First-principles data

Formula	Symmetry	System	Method	Remark	Result	lab value
trigonal Se	P3121	+4.5% uniaxial strain along [11-20], other dimensions held	rev-vdW-DF2	-	electron effective mass 0.13 electron masses	-
Ta2Se5	Cmmm	-	SevenNet-l3i5 (machine-learned potential)	-	formation energy -0.43 eV per atom	-
C2N2Se3	Pnma	at 3 GPa	HSE06+D3(BJ)	-	calculated smallest direct gap 2.775 eV	-
Ni3Rh3Al2	Pmmm	-	PBEsol	-	magnetic moment 0.11 μB per atom	-
AgNiSn intermetallic	F-43m, No. 216	-	r²SCAN	-	bulk modulus 106 GPa	-
ordered AgCd0.5Zn1.5GaS4	P1, No. 1	uniaxial strain ∥ [010]: +1.5%	PBEsol	-	hole mass (harmonic mean over directions) 0.425 m_e; energy relative to the unstrained cell 0.957 meV/atom; uniaxial stress, positive in tension 1.061 GPa	-
Mg2LuSbO6	R3	-	HSE06	-	calculated smallest direct gap 5.410 eV; hole mass (harmonic mean over directions) 2.591 m_e	-
MnAg5 intermetallic	Cmmm, No. 65	-	r2SCAN+rVV10	doubtful: it includes the strain energy of another functional's geometry	formation energy 0.02 eV per atom	-
Li2Pb2Se3 (lithium lead selenide)	C2/m, No. 12	-	PBEsol	-	transverse speed of sound in a polycrystal 1.540 km/s; elastic Debye temperature 174.3 K	-
C5H8Se3	C2/c, No. 15	-	HSE06+D3	-	electron effective mass 2.05 electron masses	-
Ge8Bi2AsP3	Pm	-	r²SCAN	-	formation energy 0.25 eV per atom	-
ZrV2N (zirconium vanadium nitride)	Cmmm, No. 65	under 5 GPa pressure	revTPSS	-	density of states within about 0.2 eV of the Fermi level 0.970 states/eV per atom; mean Fermi velocity 2.164 10⁵ m/s	-
GdCuO3 (gadolinium copper oxide)	R-3c, No. 167	-	HSE06	-	density of states within about 0.2 eV of the Fermi level 0.192 states/eV per atom; spin polarisation near the Fermi level -8.34 %; largest spin moment on one atom 6.871 μB	-
NaUO4 (sodium uranium oxide)	R-3m, No. 166	-	LDA	-	volume 12.6 Å³ per atom	volume 13.28 Å³/atom (diffraction)
half-Heusler CoGeV	-	-	LDA	-	formation energy -0.50 eV per atom	-
ordered Al0.8Ga0.2As	I-4, No. 82	-	vdW-DF3-opt1	doubtful	electron effective mass 0.33 electron masses	-